DFT results

| Compound | Symmetry | System | lab value | Theory | Remark | Heat of formation [eV per atom] |
|---|---|---|---|---|---|---|
| MnCo3PbSi3 | R3, rhombohedral | - | - | LDA | doubtful: it includes the strain energy of another functional's geometry | -0.1 |
| Ag8S | Immm, orthorhombic | initial space group: Immm | - | r²SCAN | - | 0.1 |
| InB3N4 | Imm2, orthorhombic | - | - | rVV10 | - | -0.1 |
| ordered Ge0.5Sn0.5O2 | P-6m2, hexagonal | - | - | r²SCAN | - | -1.5 |
| Ag3CuIn8 | C222, orthorhombic | - | - | LAK | doubtful: it includes the strain energy of another functional's geometry | 0.0 |
| CuRuIrNi | F-43m, cubic | - | - | PET-OMat-S (machine-learned potential) | - | 0.3 |
| RbCuTiN2 | P-4m2 | - | - | GGA-PBEsol | - | -0.6 |
| Cs2Cr4O9 | P42/m, tetragonal | - | - | PBE+U | - | -2.0 |
| SiGeN2O | P21, monoclinic | - | - | GGA-PBEsol | - | -1.2 |
| Al4NPAs2 | R3m, rhombohedral | - | - | PET-MAD-S 1.6 (machine-learned potential) | - | -0.6 |
| W2GeSi3 | Amm2 | - | - | LAK | - | -0.1 |
| Li3Ag3PAs | P3m1, trigonal | - | - | GGA-PBEsol | - | -0.3 |
| HfTiSe3Te | - | sheet | - | r²SCAN | doubtful: it includes the strain energy of another functional's geometry | -1.2 |
| KCdCl3 | Pm-3m, cubic | - | KCdCl3 (Pnma): formation enthalpy = -844.7 kJ/mol (298 K, quoted from Glushko's handbook) | GGA-PBE | - | -1.4 |
| ordered LiTa0.5Nb0.5S3 | R3, rhombohedral | - | - | GGA-PBE | doubtful: it includes the strain energy of another functional's geometry | -1.0 |
| CuPt-ordered InP0.5As0.5 | R3m, rhombohedral | - | - | r²SCAN | doubtful: it includes the strain energy of another functional's geometry | -0.4 |